DFT results

3C-silicon carbide, -1% uniaxial deformation along [110] by GFN1-xTB (tight binding) => reciprocal of the direction-averaged inverse hole effective mass 0.726 m0, total energy per atom referenced to zero strain 1.244 meV atom⁻¹, uniaxial stress (tension positive) -3.564 GPa; vs measured: unstrained SiC (3C, F-43m): hole mass = 0.45 m_e
CaSrO2 [No. 123] by HSE06@PBE => theoretical VBM–CBM gap 5.2 eV
Sc3YN [Pm-3m] by GGA-PBEsol => B0 83 GPa
marcasite-type FeP2 [Pnnm] by PET-OMAD-S (machine-learned potential) => direction-averaged lattice contribution to the thermal conductivity at 300 K 67.88 W/m-K, direction-averaged lattice contribution to the thermal conductivity at 300 K with every element isotopically pure 69.44 W/m-K
magnesite (magnesium carbonate) [No. 167] by GGA-PBE => average electron effective mass 1.17 m0
AlB2-type vanadium diboride by r²SCAN => phonon resistivity ρph perpendicular to c at T = 300 K 9.312 μΩ·cm, phonon-induced electrical resistivity in the c direction at 300 K 6.520 μΩ·cm, electron-phonon coupling constant λ 0.319, mean free path le of conduction electrons at 300 K 9.424 nm; vs measured: resistivity = 16 μΩ cm (AlB2 type, 293 K)
BN (boron nitride) [No. 42] by LDA => V/N 9 Å³/atom; vs measured: BN (F-43m): volume = 5.91 Å³/atom (diffraction)
Ga (gallium) [No. 64] by GGA-PBEsol => V/N 19 Å³/atom; vs measured: volume = 19.59 Å³/atom (diffraction)